With PBE, we obtain for mercury gallium sulfide (P-42m) a CBM effective mass of 0.16 mₑ.
Calculations on CdZnSSe (P3m1) with HSE06@PBE yield a computed minimum direct energy gap of 1.656 eV. Experimentally, Cd0.5Zn0.5S0.5Se0.5 (wurtzite, P63mc) has a band gap of 2.43 eV (film, 300 K, optical transmission).